We ran Boltzmann equation in r2SCAN on scheelite-type ErVO4 and found that its share of the lattice thermal conductivity that is tunnelling between modes at 300 K by the Boltzmann equation in r2SCAN is 5.33 %, its ratio of the best direction's lattice thermal conductivity to the worst's at 300 K by the Boltzmann equation in r2SCAN is 1.21, its lattice thermal conductivity in its worst direction at 300 K by the Boltzmann equation in r2SCAN is 5.77 W/(m K), its mean width of the phonons, as a share of their frequency, at 300 K by the Boltzmann equation in r2SCAN is 1.74 % and its mean lattice thermal conductivity in r2SCAN at 300 K is 6.59 W/(m K).
We ran Boltzmann equation in r2SCAN on rhombohedral LaAlO3 in No. 167 and found that its share of the lattice thermal conductivity that is tunnelling between modes at 300 K by the Boltzmann equation in r2SCAN is 8.00 %, its ratio of the best direction's lattice thermal conductivity to the worst's at 300 K by the Boltzmann equation in r2SCAN is 1.25, its lattice thermal conductivity in its worst direction at 300 K by the Boltzmann equation in r2SCAN is 9.01 W/(m K), its mean width of the phonons, as a share of their frequency, in r2SCAN at 300 K is 2.1 % and its mean lattice thermal conductivity at 300 K by the Boltzmann equation in r2SCAN is 9.76 W/(m K). When it is measured, the thermal conductivity is 11.5 W/(m K) (295 K, dc heated bar).
We ran Boltzmann equation in r2SCAN on BeAl2SiN4 in No. 121 and found that its share of the lattice thermal conductivity that is tunnelling between modes at 300 K by the Boltzmann equation in r2SCAN is 0.29 %, its ratio of the best direction's lattice thermal conductivity to the worst's at 300 K by the Boltzmann equation in r2SCAN is 1.16, its lattice thermal conductivity in its worst direction at 300 K by the Boltzmann equation in r2SCAN is 102.00 W/(m K), its mean width of the phonons, as a share of their frequency, in r2SCAN at 300 K is 0.2 % and its mean lattice thermal conductivity in r2SCAN at 300 K is 107.46 W/(m K).
We ran Boltzmann equation in r2SCAN on Li7SbO6 in R3 and found that its share of the lattice thermal conductivity that is tunnelling between modes at 300 K by the Boltzmann equation in r2SCAN is 14.88 %, its ratio of the best direction's lattice thermal conductivity to the worst's at 300 K by the Boltzmann equation in r2SCAN is 1.37, its lattice thermal conductivity in its worst direction at 300 K by the Boltzmann equation in r2SCAN is 4.37 W/(m K), its mean width of the phonons, as a share of their frequency, at 300 K by the Boltzmann equation in r2SCAN is 3.57 % and its mean lattice thermal conductivity in r2SCAN at 300 K is 4.92 W/(m K).
When La2Be2O5 in No. 15 is calculated with Boltzmann equation in r2SCAN, the share of the lattice thermal conductivity that is tunnelling between modes at 300 K by the Boltzmann equation in r2SCAN is 20.88 %, the ratio of the lattice thermal conductivity in r2SCAN at 300 K in the best direction to that in the worst is 1.16, the lattice thermal conductivity in r2SCAN at 300 K in the worst direction is 2.61 W/(m K), the mean width of the phonons, as a share of their frequency, in r2SCAN at 300 K is 3.2 % and the mean lattice thermal conductivity at 300 K by the Boltzmann equation in r2SCAN is 2.84 W/(m K). In the lab, it shows a thermal conductivity of 5 W/(m K) (laser rod material).
We ran Boltzmann equation in r2SCAN+rVV10 on SiSeS in No. 14 and found that its share of the lattice thermal conductivity that is tunnelling between modes at 300 K by the Boltzmann equation in r2SCAN is 2.00 %, its ratio of the lattice thermal conductivity in r2SCAN with dispersion forces at 300 K in the best direction to that in the worst is 6.9, its lattice thermal conductivity in its worst direction at 300 K by the Boltzmann equation in r2SCAN is 0.87 W/(m K), its mean width of the phonons, as a share of their frequency, in r2SCAN with dispersion forces at 300 K is 1.0 % and its mean lattice thermal conductivity at 300 K by the Boltzmann equation in r2SCAN is 3.27 W/(m K).
When MgFe2PdO6 in R3 is calculated with Boltzmann equation in r2SCAN, the share of the lattice thermal conductivity that is tunnelling between modes at 300 K by the Boltzmann equation in r2SCAN is 2.81 % and the mean width of the phonons, as a share of their frequency, in r2SCAN at 300 K is 1.6 %.
We ran Boltzmann equation in r2SCAN on Sm2TlTe in No. 63 and found that its share of the lattice thermal conductivity that is tunnelling between modes at 300 K by the Boltzmann equation in r2SCAN is 2.00 % and its mean width of the phonons, as a share of their frequency, at 300 K by the Boltzmann equation in r2SCAN is 0.90 %.
We ran Boltzmann equation in r2SCAN on KMgAs in No. 129 and found that its share of the lattice thermal conductivity that is tunnelling between modes at 300 K by the Boltzmann equation in r2SCAN is 1.81 %, its ratio of the best direction's lattice thermal conductivity to the worst's at 300 K by the Boltzmann equation in r2SCAN is 3.06, its lattice thermal conductivity in its worst direction at 300 K by the Boltzmann equation in r2SCAN is 1.88 W/(m K), its mean width of the phonons, as a share of their frequency, at 300 K by the Boltzmann equation in r2SCAN is 1.39 % and its mean lattice thermal conductivity in r2SCAN at 300 K is 4.47 W/(m K).
We ran Boltzmann equation in r2SCAN on AcN in P63mc and found that its share of the lattice thermal conductivity that is tunnelling between modes at 300 K by the Boltzmann equation in r2SCAN is 0.19 %, its ratio of the best direction's lattice thermal conductivity to the worst's at 300 K by the Boltzmann equation in r2SCAN is 1.33, its lattice thermal conductivity in its worst direction at 300 K by the Boltzmann equation in r2SCAN is 23.77 W/(m K), its mean width of the phonons, as a share of their frequency, at 300 K by the Boltzmann equation in r2SCAN is 0.73 % and its mean lattice thermal conductivity in r2SCAN at 300 K is 26.4 W/(m K).
When spinel CuIn5S8 is calculated with Boltzmann equation in r2SCAN, the share of the lattice thermal conductivity that is tunnelling between modes at 300 K by the Boltzmann equation in r2SCAN is 8.15 %, the ratio of the best direction's lattice thermal conductivity to the worst's at 300 K by the Boltzmann equation in r2SCAN is 1.00, the lattice thermal conductivity in its worst direction at 300 K by the Boltzmann equation in r2SCAN is 3.49 W/(m K), the mean width of the phonons, as a share of their frequency, at 300 K by the Boltzmann equation in r2SCAN is 2.59 % and the mean lattice thermal conductivity in r2SCAN at 300 K is 3.49 W/(m K).
We ran Boltzmann equation in r2SCAN on Mg2C3 in C2/m and found that its share of the lattice thermal conductivity that is tunnelling between modes at 300 K by the Boltzmann equation in r2SCAN is 2.03 %, its ratio of the best direction's lattice thermal conductivity to the worst's at 300 K by the Boltzmann equation in r2SCAN is 1.41, its lattice thermal conductivity in its worst direction at 300 K by the Boltzmann equation in r2SCAN is 12.46 W/(m K), its mean width of the phonons, as a share of their frequency, at 300 K by the Boltzmann equation in r2SCAN is 1.57 %, its mean lattice thermal conductivity at 300 K by the Boltzmann equation in r2SCAN is 14.30 W/(m K) and its mean lattice thermal conductivity in r2SCAN at 300 K in grains of 20 nm is 6.92 W/(m K).
We ran Boltzmann equation in r2SCAN on AlSb in F-43m and found that its share of the lattice thermal conductivity that is tunnelling between modes at 300 K by the Boltzmann equation in r2SCAN is 0.41 %, its ratio of the best direction's lattice thermal conductivity to the worst's at 300 K by the Boltzmann equation in r2SCAN is 1.00, its lattice thermal conductivity in its worst direction at 300 K by the Boltzmann equation in r2SCAN is 61.38 W/(m K), its mean width of the phonons, as a share of their frequency, at 300 K by the Boltzmann equation in r2SCAN is 0.17 % and its mean lattice thermal conductivity in r2SCAN at 300 K is 61.38 W/(m K). When AlSb (F-43m) is measured, the thermal conductivity is 0.56 W/(cm K) (zincblende, 300 K).
When β-TaON in No. 14 is calculated with Boltzmann equation in r2SCAN, the share of the lattice thermal conductivity that is tunnelling between modes at 300 K by the Boltzmann equation in r2SCAN is 1.27 %, the ratio of the best direction's lattice thermal conductivity to the worst's at 300 K by the Boltzmann equation in r2SCAN is 1.09, the lattice thermal conductivity in its worst direction at 300 K by the Boltzmann equation in r2SCAN is 23.12 W/(m K), the mean width of the phonons, as a share of their frequency, at 300 K by the Boltzmann equation in r2SCAN is 0.87 % and the mean lattice thermal conductivity in r2SCAN at 300 K is 24.4 W/(m K).
We ran Boltzmann equation in r2SCAN+rVV10 on ZnPdF6 in No. 148 and found that its share of the lattice thermal conductivity that is tunnelling between modes at 300 K by the Boltzmann equation in r2SCAN is 4.00 %, its ratio of the best direction's lattice thermal conductivity to the worst's at 300 K by the Boltzmann equation in r2SCAN is 1.39, its lattice thermal conductivity in its worst direction at 300 K by the Boltzmann equation in r2SCAN is 6.73 W/(m K), its mean width of the phonons, as a share of their frequency, at 300 K by the Boltzmann equation in r2SCAN is 2.50 % and its mean lattice thermal conductivity at 300 K by the Boltzmann equation in r2SCAN is 7.61 W/(m K).
When orthorhombic perovskite GdGaO3 is calculated with Boltzmann equation in r2SCAN, the share of the lattice thermal conductivity that is tunnelling between modes at 300 K by the Boltzmann equation in r2SCAN is 7.51 % and the mean width of the phonons, as a share of their frequency, at 300 K by the Boltzmann equation in r2SCAN is 2.33 %.